Calculated properties

When B12SbP (#160) is calculated with MACE-MPA-0 (machine-learned potential), the transverse elastic wave velocity in the polycrystal is 5.610 km s⁻¹ and the θD from the mean sound velocity is 867.4 K.
When the (100) surface of Ir2Co (C2/m) (9.3 Å film) is calculated with SOGGA, the near-Fermi-level density of states (DOS, window half-width ≈ 0.2 eV) is 1.432 states/eV per atom, the spin polarisation near the Fermi level is -13.83 % and the max. atomic spin moment ms is 1.621 μB.
When the (100) surface of TiCoGe2 (P4/nmm) (5.5 Å film) is calculated with LDA, the E_vac − EF is 4.53 eV.
When ScSbTe (#62) is calculated with PET-OMAD-S (machine-learned potential), the formation energy is -0.91 eV atom⁻¹.
We ran PBEsol on Ga2AlAsTe2S (#8) and found that its formation energy is -0.43 eV atom⁻¹.
We ran PBEsol on neutral interstitial Li (Li_i) in CsCrVCl6 (#149) (27-atom cell, from the pure elements) and found that its E_form is -1.55 eV.
When a two-dimensional structure of diphosphorus trisulfide (P2S3) (#31) (2 layers) is calculated with r²SCAN+D3(BJ), the ionization energy is 6.27 eV.
We ran PBEsol on Ba4RhP (#2) and found that its atomic volume is 45.2 Å^3/atom.
We ran PET-OMAD-S (machine-learned potential) on Bi replacing Sb (BiSb) in enargite-type Cu3SbS4 (1 in 4) and found that its substitution energy is 0.08 eV.
We ran r2SCAN on the (001) surface of Ca4Mg (P-421c) (7.7 Å film) and found that its E_surf is 0.61 J m-2.
When a (001)-oriented film of diindium selenide (In2Se) (about 9 Å thick, with Li for the outermost In) is calculated with HSE06, the calculated band gap is 0.00 eV.
When TiV2Mo (#225) is calculated with PBEsol (remark: without LO-TO splitting), the highest phonon wavenumber at q = 0 (without LO–TO splitting) is 260 1/cm.
We ran r2SCAN on Rh5Ni4 (#139) and found that its near-Fermi-level density of states (DOS, window half-width ≈ 0.2 eV) is 1.065 states/eV per atom, its spin polarisation near the Fermi level is -10.97 % and its max. atomic spin moment ms is 0.930 μB.
We ran r2SCAN on Al3N2P (#8) and found that its lattice parameter a is 12.46 Å, its unit-cell parameter b is 3.340 Å and its lattice constant c is 7.970 Å.
When a sheet of α-MgCl2 (R-3m) (4 layers) is calculated with HSE06+D3, the calculated minimum vertical band gap is 7.199 eV. Measurements on bulk MgCl2 (R-3m) find a band gap of 7.5 eV (estimated from Cl K X-ray emission and absorption spectra).
When Cs substituting for Rb in RbH (Pm-3m) (1 in 16) is calculated with HSE06, the calculated maximum bandgap in the neighbourhood of the Fermi energy is 3.200 eV and the calculated HOMO-LUMO gap is 3.200 eV. When undoped RbH (Fm-3m) is measured, the optical gap is 4.91 eV (at an unstated temperature, by optical transmission).
When a neutral Cr vacancy (VCr) (site 2 of 2) in Mo5Cr3N8 (#25) (32-atom cell, from the pure elements) is calculated with r2SCAN (remark: doubtful: the cells may be in different spin or electronic states, so their differences needn't come from the stated change), the E_form is -0.30 eV.
We ran HSE06 on a neutral Zr antisite on the Sn site (ZrSn) in ZrAuInSn (#47) (32-atom cell, from the pure elements) (remark: doubtful: it includes the strain energy of another functional's geometry) and found that its E_form is -0.33 eV.
We ran rVV10 on a two-dimensional structure of Co2Te2ClBr (#25) (2 layers) (remark: doubtful) and found that its spin polarisation near the Fermi level is -6.41 %.
We ran HSE06 on As replacing Si (AsSi) (6-fold site) in Zr10Si7 (#162) (1 in 21) and found that its substitution energy is -1.45 eV.
When the (110) surface of BaTiO3 (C2/c) (15.1 Å film) is calculated with optPBE-vdW, the E_vac − E_CBM is 2.12 eV. Experiment gives BaTiO3 (P4mm) an electron affinity of 3.82 eV.
We ran r2SCAN on the (110) surface of RuIr5 (P4/mmm) (5.7 Å film) (remark: doubtful) and found that its near-Fermi-level density of states (DOS, window half-width ≈ 0.2 eV) is 1.220 states/eV per atom.
We ran r2SCAN on Nb replacing Ti (NbTi) in SrTiSn3 (#194) (1 in 6) and found that its near-Fermi-level density of states (DOS, window half-width ≈ 0.4 eV) is 0.505 states/eV per atom.
We ran r2SCAN on Y3CuAl3Si2 (P-62m) and found that its atomic volume is 19.2 Å^3/atom.
When a neutral Sc vacancy in Mg2ScGe (P4/mmm) (32-atom cell) is calculated with HSE06, the near-Fermi-level density of states (DOS, window half-width ≈ 0.4 eV) is 0.252 states/eV per atom.
When the (001) surface of K2TlVSe4 (I-42m) (11.4 Å film) is calculated with HSE06, the ionization energy is 5.87 eV.
We ran r²SCAN+SOC on the (100) face of LaCuS2 (#62) (21.5 Å film) and found that its calculated band gap is 1.98 eV.
When Lu substituting for Ta in Ta2GaC MAX phase (P63/mmc) (1 in 16) is calculated with r2SCAN, the near-Fermi-level density of states (DOS, window half-width ≈ 0.4 eV) is 0.328 states/eV per atom.
When the (110) face of Ba2SrMg (#99) (9.0 Å film) is calculated with BEEF-vdW, the near-Fermi-level density of states (DOS, window half-width ≈ 0.2 eV) is 1.469 states/eV per atom.
When W4AlIn3O16 (#2) is calculated with CHGNet 0.3.0 (machine-learned potential), the Voigt–Reuss–Hill shear modulus is 50.99 GPa, the isotropic Young's modulus in the Voigt–Reuss–Hill (VRH) scheme is 138.3 GPa, the highest zone-center phonon frequency of the computed cell is 677.7 1/cm, the energy relative to the composition-weighted average of WAlO4 and WInO4 in their I41/a forms is 17.63 meV/atom, the νH is 0.356 and the longitudinal acoustic velocity (polycrystalline average) is 5.441 km s⁻¹.
When Cd2HgSSe2 (#119) is calculated with HSE06, the formation energy is -0.59 eV atom⁻¹.
When RbK3Ga4H4 (#6) is calculated with r2SCAN, the formation energy is -0.24 eV atom⁻¹.